First-principles data

| Compound | Space group | System | Theory | Remark | Result | measured |
|---|---|---|---|---|---|---|
| La<sub>3</sub>YO<sub>6</sub> | Cm | (001)-plane biaxial strain: -2% | PET-OMat-S (machine-learned potential) | - | strain energy per atom 9.244 meV/atom; mean in-plane normal stress in the tension-positive convention -4.802 GPa | - |
| NaCl-type lanthanum nitride | - | - | LAK | - | mean atomic volume 19.2 Å³/atom | volume 18.62 Å³/atom (diffraction) |
| In<sub>3</sub>AlN<sub>2</sub>Sb<sub>2</sub> | Pmm2 | - | GGA-PBEsol | - | cell parameter a 3.298 Å; unit cell dimension b 4.289 Å; lattice constant c 12.40 Å; density 6.088 g/cm^3; avg. NN distance r<sub>NN</sub> 2.268 Å; minimum first-shell coordination distance d<sub>min</sub> of Sb 2.701 Å | - |
| Ag1 Cl6 Cs2 Tl1 | P4/mmm | - | SevenNet-0 (machine-learned potential) | - | incompressibility 21 GPa | - |
| wurtzite zinc(II) selenide | P6<sub>3</sub>mc | (0001)-plane biaxial strain: -3% | GGA-PBE | - | computed band gap E<sub>g</sub> 1.18 eV | unstrained ZnSe (wurtzite, P63mc): band gap 2.83 eV |
| Zr<sub>2</sub>CSi | R-3m | under 2 GPa | LDA | - | electronic DOS in a window of about ±0.2 eV centered on the Fermi energy 0.353 states/eV per atom | - |
| BaPb<sub>2</sub>S<sub>3</sub> | P-3m1 | - | PBE0@PBE | - | computed lowest direct band-gap energy E<sub>dir</sub> 2.343 eV | - |
| β-tin | - | - | r²SCAN | - | electronic DOS in a window of about ±0.2 eV centered on the Fermi energy 0.444 states/eV per atom; avg. Fermi velocity v<sub>F</sub> 13.30 10⁵ m/s | - |
| CuScSe<sub>2</sub> | I-42d | at the lattice parameters of CuInSe<sub>2</sub> | GGA-PBE | - | avg. NN distance r<sub>NN</sub> 2.519 Å; mean Sc-site bond distance (CN = 4) 2.605 Å | - |
| B2 TiRu | Pm-3m | - | BLYP | - | electronic DOS in a window of about ±0.2 eV centered on the Fermi energy 0.293 states/eV per atom; avg. Fermi velocity v<sub>F</sub> 6.159 10⁵ m/s | - |
| Pt<sub>3</sub>Fe | P4/mmm | (001)-plane biaxial strain: +3.6% | GGA-PBE | - | lattice strain Δd/d<sub>0</sub> of the (001) planes -4.474 % | - |
| cubic HfO2 | Fm-3m | at 9 GPa | GGA-PBE | - | computed band gap E<sub>g</sub> 3.98 eV | HfO2 (monoclinic, P21/c) at ambient pressure: band gap 5.8 eV |
| FeNbS4 | P-6m2 | +4.5% biaxial strain in the (0001) plane | rev-vdW-DF2 | - | lattice strain Δd/d<sub>0</sub> of the (0001) planes -2.300 % | - |
| Co<sub>5</sub>BiO<sub>12</sub> | C2/m | - | PBE+D3(BJ) | doubtful | total magnetic moment per atom 0.09 μ_B/atom | - |
| In<sub>2</sub>GaSb<sub>2</sub>Bi | Cm | - | GGA-PBE | - | formation energy per atom -0.08 eV/atom | - |
| ScAlO3 | R3c | at 4 GPa | LDA | - | computed band gap E<sub>g</sub> 4.74 eV | - |
| Ti2ZrMoSi4 | Pm | +3.6% uniaxial strain along [100] | GGA-PBE | - | electronic DOS in a window of about ±0.2 eV centered on the Fermi energy 0.548 states/eV per atom; strain energy per atom 14.34 meV/atom; stress along the uniaxial loading direction (positive for tension) 8.123 GPa | - |
| rhombohedral KO3I | R3m | - | GGA-PBE | - | static dielectric constant 9.4 | KO3I (P1): static permittivity 16.9 (at 2 MHz) |
| InCu<sub>7</sub>O<sub>4</sub> | C2/m | - | MACE-MPA-0 (machine-learned potential) | - | Hill shear modulus 8.01 GPa; Hill-averaged Young's modulus 23.09 GPa; ν<sub>H</sub> 0.441; polycrystalline longitudinal sound velocity 3.575 km s⁻¹; S-wave velocity of the polycrystalline material 1.158 km s⁻¹; Debye temperature from elastic constants 161.1 K | - |
| In<sub>3</sub>AlO<sub>6</sub> | R3 | - | GW (G₀W₀@PBE) | - | computed band gap E<sub>g</sub> 2.81 eV | - |
| dihafnium nitride | P4<sub>2</sub>/mnm | (110)-plane biaxial strain: -2.4% | PET-OMat-S (machine-learned potential) | - | strain energy per atom 22.14 meV/atom; mean in-plane normal stress in the tension-positive convention -9.635 GPa | - |
| PbSc<sub>2</sub>TiO<sub>6</sub> | R32 | under 9 GPa | HSE06 | - | computed band gap E<sub>g</sub> 2.36 eV | - |
| KNaSe | F-43m | - | GGA-PBEsol | - | mean atomic volume 31.7 Å³/atom | KNaSe (Pnma): volume 28.00 Å³/atom (diffraction) |
| V2SSe3 | P3m1 | +2% biaxial strain in the (0001) plane | HSE06 | - | total magnetic moment per atom 0.33 μ_B/atom | - |
| Hf2TiN3 | C2/m | - | GGA-PBEsol | - | electronic DOS in a window of about ±0.4 eV centered on the Fermi energy 0.342 states/eV per atom | - |
| Mg<sub>3</sub>ZnO<sub>4</sub> | P-43m | (001)-plane biaxial strain: -1.5% | GGA-PBE | without LO-TO splitting | top zone-centre optical mode 532 1/cm | - |
| ZrVN<sub>2</sub> | P-3m1 | - | WC | - | electronic DOS in a window of about ±0.2 eV centered on the Fermi energy 0.588 states/eV per atom; avg. Fermi velocity v<sub>F</sub> 2.912 10⁵ m/s; spin polarisation near the Fermi level 19.77 %; largest atomic spin magnetic moment 0.829 Bohr magnetons | - |
| K<sub>3</sub>InF<sub>6</sub> | Fm-3m | - | HSE06@PBE | - | computed band gap E<sub>g</sub> 7.34 eV | - |
| AlPN<sub>2</sub> | - | 2D sheet, +1.6% in-plane biaxial strain | PBE+D4 | - | CBM effective mass 0.30 mₑ | - |
| ThCu<sub>2</sub>Pb<sub>2</sub> | P4/nmm | - | PET-MAD-S 1.6 (machine-learned potential) | - | frequency of the lowest Γ-point optical mode (negative values denote imaginary frequencies) -44.31 1/cm | - |
| Rh<sub>3</sub>Cu | Pmmm | - | GGA-PBEsol | - | incompressibility 266 GPa | - |
| K2NiF4-type strontium orthostannate | I4/mmm | (001)-plane biaxial strain: +1% | CHGNet 0.3.0 (machine-learned potential) | - | mean atomic volume 15.6 Å³/atom | - |